How well do first-principles methods describe CoFe2O4 (Fd-3m)?

Lattice constant a. Calculations give 8.137 Å with PBE and 8.017 Å with PBEsol. Measurements give 8.39 Å (spinel), 8.412 Å (cubic spinel, ceramic, 298 K, XRD) and 8.38 Å (spinel, 293 K).

Net moment. Calculations give 1.857 μB/atom with PBE+U, 0.714 μB/atom with LDA, 1.365 μB/atom with r2SCAN, 1.143 μB/atom with LAK, 0.714 μB/atom with optB86b-vdW, 0.714 μB/atom with RPBE, 0.714 μB/atom with LDA (VWN), 0.714 μB/atom with PBEsol, 0.714 μB/atom with PBE, 0.714 μB/atom with PW91 and 0.714 μB/atom with WC. Experiment gives 0.521 μB (saturation moment per atom, spinel, single crystal, 10 K, flux-grown bulk crystal, partially inverse spinel).

Formation energy. Calculations give -1.177 eV/atom with PBEsol. Experiment gives -1087.4 kJ/mol, or -1.61 eV/atom (formation enthalpy, 298 K), -1089 kJ/mol, or -1.612 eV/atom (formation enthalpy, 298 K, Kubaschewski's thermochemical tables) and -1087.8 kJ/mol, or -1.6106 eV/atom (formation enthalpy).